Computed values

DyNbS4 in I-4m2 | PBEsol | V/N 23.5 A^3/atom
SnPdSe in P2_13, cubic | vdW-DF-cx (remark: doubtful: it includes the strain energy of another functional's geometry) | heat of formation -0.48 eV per atom
Ba2FeTeO6 in Fm-3m | PBEsol (remark: doubtful) | density of states N(E) averaged over approximately EF ± 0.2 eV 0.159 states/eV per atom | DOS spin polarization near EF -81.25 %
Si2GeSn in P-4m2, tetragonal, +2.4% equibiaxial strain in (001) | LDA | lowest ω_opt(Γ) (< 0 if imaginary) 78.42 cm-1
WTaSi4 in C2/m, monoclinic, +2.4% equibiaxial strain in (010) | PBE+SOC | density of states N(E) averaged over approximately EF ± 0.2 eV 0.272 states/eV per atom
SnSc2Te4 in R-3m | LDA | V/N 29.0 A^3/atom
BaPbZr2O6 in Pmm2, +3% biaxial strain in the (001) plane, other dimensions held | LDA (remark: doubtful) | harmonic average of the effective mass of holes over crystal directions 1.649 m₀
NbTaC2 in P-6, hexagonal, -0.8% equibiaxial strain in (0001) | PBEsol | lattice parameter a 5.206 Å | c 6.042 Å | volumetric mass density 10.46 g/cm^3 | mean nearest-neighbour distance 2.151 Å | smallest first-neighbour distance of tantalum 2.135 Å | distance from tantalum to the furthest atom in its first coordination sphere 2.171 Å
W2Ti2Si3Ge in Pmm2, -1% biaxial strain in the (010) plane | PET-OMat-S (machine-learned potential) | ΔE vs. the undeformed cell 2.019 meV/atom | ⟨σ∥⟩ (tension positive) -2.320 GPa
InAg3O2 in Cmme | LAK (remark: doubtful: it includes the strain energy of another functional's geometry) | heat of formation -0.40 eV per atom
TiGeO4 in Pmmm, -1% uniaxial strain along [100] | PET-MAD-S 1.6 (machine-learned potential) | V/N 9.8 A^3/atom
MoWSe4 in P-6m2, hexagonal, -1% equibiaxial strain in (0001) | HSE06@PBE | calculated band gap 1.22 eV [experiment: Mo0.5W0.5Se2 (monolayer, P63/mmc): optical gap 1.57 eV (monolayer, 300 K, photoluminescence)]
PbTiBa2O6 in Fm-3m, cubic | PBEsol | Hill-averaged Poisson ratio 0.258 | polycrystalline P-wave velocity 5.924 km s⁻¹ | transverse acoustic velocity vT in polycrystalline form 3.384 km s⁻¹ | Debye temperature ΘD from the average sound velocity 465.1 K
Ge3SiO8 in C2/m, monoclinic, -1% axial strain in the [001] direction | r²SCAN | lattice parameter a 8.737 Å | lattice constant b 5.666 Å | c 4.319 Å | volumetric mass density 5.810 g/cm^3 | mean nearest-neighbour distance 1.821 Å | smallest first-neighbour distance of germanium 1.853 Å
AuScSi in P-6m2, hexagonal, -1.5% equibiaxial strain in (0001) | SCAN (remark: doubtful: the average over energy may be far from the value at the Fermi level itself, and can even change the other way) | density of states N(E) averaged over approximately EF ± 0.2 eV 0.251 states/eV per atom
RuNiCl6 in C2, monoclinic | LDA | density of states N(E) averaged over approximately EF ± 0.2 eV 0.542 states/eV per atom | maximum spin magnetic moment on a single atom 0.988 μ_B
HgGeSeTe in P4/mmm, tetragonal, in the unit cell of HgSnSeTe | PBEsol | density of states N(E) averaged over approximately EF ± 0.2 eV 0.321 states/eV per atom | mean Fermi velocity ⟨vF⟩ 6.099 10⁵ m/s
Nb5MoN6 in P-6m2 | LDA | density of states N(E) averaged over approximately EF ± 0.4 eV 0.287 states/eV per atom
MnCoNi in P3m1, +3% biaxial strain in the (0001) plane, other dimensions held | r²SCAN | density of states N(E) averaged over approximately EF ± 0.2 eV 1.009 states/eV per atom | mean Fermi velocity ⟨vF⟩ 2.205 10⁵ m/s | DOS spin polarization near EF -60.31 % | maximum spin magnetic moment on a single atom 3.235 μ_B
In2Ga2S3Se in P3m1 | PBE+D3(BJ) | lattice parameter a 3.760 Å | c 16.03 Å | volumetric mass density 4.607 g/cm^3 | mean nearest-neighbour distance 2.476 Å
TaZn2 in Fd-3m | revPBE | density of states N(E) averaged over approximately EF ± 0.2 eV 0.431 states/eV per atom
H2ZnO2, sheet, +2% biaxial strain in its plane | PBEsol | lowest ω_opt(Γ) (< 0 if imaginary) 222.0 cm-1
V2O5 in C2/m | PBEsol | me* 1.95 m₀
Re2Mo2S7Se in P3m1, trigonal, under biaxial strain of +4.5% in the (0001) plane, other dimensions fixed | LDA | density of states N(E) averaged over approximately EF ± 0.4 eV 0.452 states/eV per atom